Q: What does vdW-DF3-opt2 give for a V_B⁰ center (site 4 of 4) in B₆N₅P (space group Pmm2) (48-atom cell, μi = μi(pure element)) (remark: doubtful: it includes the strain energy of another functional's geometry)?
A: The E_form is -0.38 eV.

Task: estimate the DFT (PBEsol) result for Hf6Co4Cu5Au (space group Amm2).
Answer: V/N 15.2 Å³/atom

Q: What does hybrid DFT (HSE06) give for a neutral Ag vacancy in BaMg2AgSi (space group I4mm) (25-atom cell)?
A: The DOS near EF (about ±0.4 eV) is 0.386 states/eV per atom.

Task: estimate the DFT (LDA) result for a neutral N vacancy (site 4 of 6) in Sc4InAlN6 (space group Pmm2) (48-atom cell, from the pure elements) (remark: doubtful: it includes the strain energy of another functional's geometry).
Answer: E_form 2.88 eV

Q: What does r²SCAN+rVV10 give for a Cu_Ir⁰ center in Ba₂IrCu (space group R3m) (28-atom cell, μi = μi(pure element)) (remark: doubtful: it includes the strain energy of another functional's geometry)?
A: The E_form is 0.41 eV.

Task: estimate the PET-OMat-S (machine-learned potential) result for RuCo₄Al₅ (space group P4/mmm).
Answer: second-order elastic constant C44 131.2 GPa, Poisson's ratio (Voigt–Reuss–Hill average) 0.254, polycrystalline longitudinal sound velocity 6.987 km/s, isotropic aggregate VS 4.016 km/s and elastic-constant Debye temperature TD 579.5 K

Q: What does HSE06+D3 give for a sheet of Sr2TeBr2 (space group R-3m) (2 layers) (remark: doubtful: the cell may not be fully relaxed)?
A: The z_max − z_min of the atomic positions is 16.88 Å and the average spacing between neighboring layers is 9.976 Å.

Q: What does r²SCAN+SOC give for Pb₂CdSSe₂ (space group Imm2) (remark: doubtful)?
A: The electron effective mass m* is 0.24 mₑ.

In the lab, LaNbO4 (monoclinic fergusonite, C2/c) shows a band gap of 4.35 eV (powder, UV-vis diffuse reflectance).
Q: What does HISS give for LaNbO4 (space group I41/a)?
A: The theoretical maximum gap around the Fermi energy is 6.749 eV and the theoretical energy gap between occupied and unoccupied states is 6.749 eV.

Task: estimate the r²SCAN+SOC result for a V_Y⁰ center (site 2 of 2) in MgY₃Pd₂CuAl₂ (space group Amm2) (36-atom supercell).
Answer: DOS near EF (about ±0.4 eV) 0.591 states/eV per atom

Task: estimate the DD-RSH-CAM result for Mg2Cd2Se3Te (space group Cm).
Answer: theoretical maximum gap around the Fermi energy 2.428 eV and theoretical energy gap between occupied and unoccupied states 2.428 eV

Task: estimate the DFT (PBEsol) result for Co3Ni3Cu (space group P63/m).
Answer: heat of formation 0.06 eV per atom

Q: What does DFT (PBEsol) give for a Sn_Mg center in wolframite-type MgMoO₄ (1 of 4 replaced)?
A: The energy of substitution is 3.81 eV.

Q: What does DFT (LDA) give for a (001) slab of gamma-MnO₂ (space group C2/m) (10.5 Å thick layer) (remark: not the ground state)?
A: The IP is 6.95 eV.

Q: What does hybrid DFT (HSE06) give for a (100) slab of K₂Sn₃Te₅ (space group C2/m) (20.4 Å thick layer)?
A: The IP is 4.15 eV.

Q: What does AM05 give for a (112̄0) slab of LaRuCo₂ (space group R3m) (8.3 Å thick layer)?
A: The DOS near EF (about ±0.2 eV) is 1.550 states/eV per atom, the spin polarization ratio near the Fermi energy is -38.10 % and the largest local spin magnetic moment μ_spin is 1.531 Bohr magnetons.